CdP₂ (cadmium diphosphide) (space group I4₁22) by DFT-LDA -> V/N 21.2 Å³/atom [experiment: CdP2 (Pna21): volume = 23.07 Å³/atom (diffraction)]
CaBi₂O₆ (space group P3̄1m) by MACE-MPA-0 (machine-learned potential) -> V/N 15.4 Å³/atom
Rb₂ZnGeSe₄ (space group I4̄2m) by PET-OMAD-S (machine-learned potential) -> V/N 27.3 Å³/atom
AgIn3P2Se2 (space group P-4m2) by PET-OMAD-S (machine-learned potential) -> V/N 26.3 Å³/atom
Cs2CaCl2I2 (space group I4/mmm) by r2SCAN+D4 -> V/N 40.6 Å³/atom
Mg₄Pt₃AuAl₂ (space group C2) by DFT (PBEsol) -> V/N 17.5 Å³/atom
BaCu₂O₂ (space group I4₁/amd), under 6 GPa by DFT (PBEsol) -> V/N 15.0 Å³/atom [experiment: BaCu2O2 (I41/amd) at ambient pressure: volume = 16.48 Å³/atom (diffraction)]
ScPdAs (space group Pnma) by r2SCAN meta-GGA -> V/N 17.1 Å³/atom
Ni₂B (dinickel boride) (space group I4/mcm), under 3 GPa by r2SCAN meta-GGA -> V/N 8.4 Å³/atom [experiment: Ni2B (I4/mcm) at ambient pressure: volume = 8.82 Å³/atom (diffraction)]
Cu5AgO2 (space group Cm) by DFT (PBEsol) -> V/N 11.6 Å³/atom
MnPt₂Ni₉ (space group P3̄m1) by r2SCAN meta-GGA -> V/N 11.7 Å³/atom
Sc₈Zr₂ZnHg (space group I4/mmm) by DFT-LDA -> V/N 21.0 Å³/atom